Calculated properties

GeO6Sr2Zr (Fm-3m, no. 225) (lattice parameters set to Sr2ZrSnO6 values) was studied in PBE, where its calculated smallest direct gap equals 3.337 eV.
BrPRbSc (R3m, no. 160) was studied in HSE06, where its calculated smallest direct gap equals 3.076 eV.
O6PbSrTi2 (P4/mmm, no. 123) (-2% (001) biaxial strain) was studied in HSE06, where its calculated smallest direct gap equals 3.220 eV.
Ge3Si5 (Cmm2, no. 35) was studied in LDA, where its calculated smallest direct gap equals 0.353 eV.
Within LDA, cubic perovskite O3PbZr is found to have a calculated smallest direct gap of 2.187 eV.
cubic HfO2 (Fm-3m) (at 3 GPa) was studied in HSE06@PBE, where its calculated smallest direct gap equals 5.633 eV. When HfO2 (monoclinic, P21/c) at ambient pressure is measured, the smallest direct gap is 5.61 eV (powder, 300 K, diffuse reflectance).
Hf2O8TiZr (Pmm2, no. 25) was studied in LDA, where its calculated smallest direct gap equals 3.475 eV.
O8SiSn3 (C2/m, no. 12) (+1% (001) biaxial strain) was studied in HSE06@PBE, where its calculated smallest direct gap equals 3.071 eV.
In2O3 (P3121) (-1% biaxial strain in the (11-20) plane) was studied in PBEsol, where its calculated smallest direct gap equals 0.444 eV. Experimentally, unstrained In2O3 (cubic bixbyite, Ia-3) has an optical gap of 3.75 eV.
Within GW (G₀W₀@PBE), Li4Br3Cl (Pm-3m) (+2.25% shear strain between [001] and [110]) is found to have a calculated smallest direct gap of 7.358 eV.
Within r2SCAN, AlGaN2 (Pmc21, no. 26) is found to have a calculated smallest direct gap of 3.565 eV.
O3PbTi (Pm-3m, no. 221) (lattice parameters set to PbHfO3 values) was studied in PBEsol, where its calculated smallest direct gap equals 1.695 eV.
O8RhSbSr4 (C2/m, no. 12) was studied in r2SCAN+D3(BJ), where its calculated smallest direct gap equals 1.183 eV.
Ge4SSe2Te (Pm) (+3.6% uniaxial strain along [100]) was studied in PBE0@PBE, where its calculated smallest direct gap equals 1.926 eV.
A two-dimensional (2D) nanosheet of InTe (in-plane uniaxial ε = +1%, ⊥ shortest lattice translation) was studied in HSE06@PBE, where its calculated smallest direct gap equals 1.891 eV.
Within r2SCAN, O8Ti3Zr (Cmmm, no. 65) is found to have a calculated smallest direct gap of 2.459 eV.
Within LDA, BrIn (Pm-3m, no. 221) is found to have a calculated smallest direct gap of 0.450 eV. Experimentally, BrIn (Cmcm) has a smallest direct gap of 2.33 eV (2 K, polarised reflection).
Within vdW-DF-cx, α-Al2O3 (R-3c, no. 167) is found to have a calculated smallest direct gap of 6.192 eV. As measured, Al2O3 (R-3c) has a band gap of 8.8 eV (α (sapphire)).
Within PBEsol, HfO4Zr (I41/a, no. 88) is found to have a calculated smallest direct gap of 4.243 eV.
Within LDA, TeZn is found to have a calculated smallest direct gap of 1.294 eV. In experiments on it, the band gap is 2.26 eV (298 K).
Within revTPSS, Cd4Mg2S3Se3 (P3m1, no. 156) is found to have a calculated smallest direct gap of 1.295 eV.
Within HSE06@PBE, RbO3Cl (R3m) (on the lattice of RbO3Br) is found to have a calculated smallest direct gap of 7.059 eV.
Within HSE06@PBE, AlInN2 (P3m1, no. 156) (uniaxially strained by +1% along [0001], zero transverse strain) is found to have a calculated smallest direct gap of 1.955 eV. In experiments on Al0.5In0.5N (alloy, wurtzite, P63mc), the optical gap is 2.56 eV (film, sputtered on sapphire, degenerate n-type 10^20-10^21 cm-3, Burstein-Moss shifted).
Within HSE03, Pb4S4SnTe (R3m, no. 160) (+4.5% strain applied along the [010] axis) (remark: doubtful: the gap is so narrow that the bands may be crossed or inverted) is found to have a calculated smallest direct gap of 0.431 eV.
Within HSE06@PBE, Mo2Se3Te (P3m1) (+1.2% biaxial strain in the (0001) plane) is found to have a calculated smallest direct gap of 1.548 eV. Experiment gives Mo2Se3Te (alloy, P63/mmc) an optical gap of 1.42 eV (1 layer, photoluminescence peak).
Within GLLB-SC, O4SiZr (C2, no. 5) is found to have a calculated smallest direct gap of 8.745 eV.
SnGeSi4N8 (Pm) (+2.4% uniaxial strain along [100]) was studied in GFN1-xTB (tight binding), where its calculated smallest direct gap equals 1.836 eV.
Within PBEsol+D3(BJ), rutile GeO2 (P42/mnm) (+2% uniaxial strain along [100]) is found to have a calculated smallest direct gap of 1.591 eV. Experimentally, unstrained GeO2 (rutile, P42/mnm) has a band gap of 4.68 eV (10 K, optical absorption).
Within HSE06@PBE, CsCdBr3 (P63/mmc) (+1% uniaxial strain along [11-20]) is found to have a calculated smallest direct gap of 3.968 eV. Experiment gives unstrained CsCdBr3 (P63/mmc) an optical gap of 4.1 eV (experimental value quoted from earlier work).
Al2GaInN4 (P-42m, no. 111) was studied in PBE0@PBE, where its calculated smallest direct gap equals 3.719 eV.
Within HSE06@PBE, MgSe4Zn3 (P3m1, no. 156) (lattice parameters set to MgZn3S4 values) is found to have a calculated smallest direct gap of 3.023 eV.
Al3GaIn2N6 (Cm, no. 8) (+0.8% strain applied along the [010] axis) was studied in PBEsol, where its calculated smallest direct gap equals 1.434 eV.